Computed values

(NO)(SO3F) (space group R3m) / rev-vdW-DF2 / average volume per atom 15 Å³ per atom
monoclinic AgAsCuP3 (space group P21/c, no. 14) / r2SCAN+rVV10 / average volume per atom 18 Å³ per atom
Y2Bi4O8Te (space group P4/mmm) / DFT (r2SCAN) / average volume per atom 19 Å³ per atom
LuMg2S3 (space group P-3m1) / DFT (r2SCAN) / average volume per atom 18 Å³ per atom
trigonal Cd2MgP2 (space group P-3m1, no. 164) / DFT (r2SCAN) / average volume per atom 21 Å³ per atom
orthorhombic Hf2O6Ti (space group Pbcn, no. 60) / DFT (r2SCAN) / average volume per atom 11 Å³ per atom
tetragonal BiCa6ClF10S2 (space group I4mm, no. 107) / r2SCAN+rVV10 / average volume per atom 16 Å³ per atom
Ni2MnS3 (space group P63/mmc) / DFT (r2SCAN) / average volume per atom 15 Å³ per atom
monoclinic Au4HfSc (space group C2/m, no. 12) / DFT-PBEsol / average volume per atom 18 Å³ per atom
rhombohedral Cl6SnTi (space group R-3, no. 148) / r2SCAN+rVV10 / average volume per atom 25 Å³ per atom
Ca2CdSb2 (space group Pm) / r2SCAN+rVV10 / average volume per atom 29 Å³ per atom [experiment: Ca2CdSb2 (Pnma): volume 29.25 Å³/atom (120 K, diffraction)]
rhombohedral Al15Li3Sc2 (space group R-3m, no. 166) / DFT (r2SCAN) / average volume per atom 17 Å³ per atom